Q: What does mBEEF give for the (110) face of tetragonal AgCuAl3 in No. 107 (4.0 Å thin film) (remark: doubtful: it includes the strain energy of another functional's geometry)?
A: The surface energy is 1.2 J/m2.

Q: What does MACE-MPA-0+D3(BJ) (machine-learned potential) give for orthorhombic ZnSi2O5 in No. 63 (remark: without LO-TO splitting)?
A: The highest zone-center phonon is 902 cm-1.

Q: What does GGA-PBEsol give for monoclinic GaAl2N3 in No. 12?
A: The calculated smallest direct gap is 3.344 eV.
In the lab, GaAl2N3 (alloy, P63mc) shows a band gap of 4.87 eV (film, optical transmittance and reflectance).

Q: What does r²SCAN give for Te(S) (7-fold site) in orthorhombic Na2PtS2 in No. 36 (substitution level 1/12)?
A: The lattice constant a is 3.584 Å, the lattice constant b is 10.46 Å, the lattice constant c is 11.02 Å, the mean distance from the doped site to its 2 nearest neighbours is 2.597 Å and the change in volume per atom is 3.231 %.

Task: estimate the SCAN+rVV10 result for the (010) face of monoclinic InGaTe3 in No. 9 (12.8 Å thin film).
Answer: ionization potential 5.5 eV

Q: What does Hartree-Fock give for Sr(Ba) in rhombohedral BaOsF6 in No. 166 (substitution level 1/4)?
A: The net spin moment of the cell is 8 μB and the largest spin moment on one atom is 1.407 μB.

Task: estimate the GGA-PBEsol result for a neutral In vacancy (site 5 of 6) in In6PAs4Sb in P3m1 (36-atom cell, from the pure elements).
Answer: formation energy 1.6 eV

Task: estimate the PET-OMat-S (machine-learned potential) result for N(i)^{0} in hexagonal ordered Hf0.5Ti0.5N in No. 194 (supercell size: 32 atoms, reference: pure elements).
Answer: formation energy 3.4 eV

Task: estimate the r²SCAN+rVV10 result for monoclinic LaY5Ir2O14 in No. 12.
Answer: density of states within about 0.4 eV of the Fermi level 0.220 states/eV per atom, spin polarisation near the Fermi level -80.79 % and largest spin moment on one atom 1.040 μB

Task: estimate the HSE12s result for the (0001) face of rhombohedral BaPb3 in No. 166 (14.3 Å thin film) (remark: doubtful: it includes the strain energy of another functional's geometry).
Answer: surface energy 0.4 J/m2

Q: What does rMS-RPBEl give for Pt(Ga) in D019 Fe3Ga (substitution level 1/6)?
A: The density of states within about 0.4 eV of the Fermi level is 0.801 states/eV per atom, the spin polarisation near the Fermi level is -23.15 %, the net spin moment of the cell is 41.64 μB and the largest spin moment on one atom is 2.362 μB.

Q: What does HSE give for Mo(Ta) in double perovskite barium lutetium tantalate (substitution level 1/4) (remark: doubtful: differences from other cells or methods may come from unequal k-meshes, smearings or other settings)?
A: The calculated widest gap near the Fermi level is 2.083 eV and the calculated gap between filled and empty levels is 1.434 eV.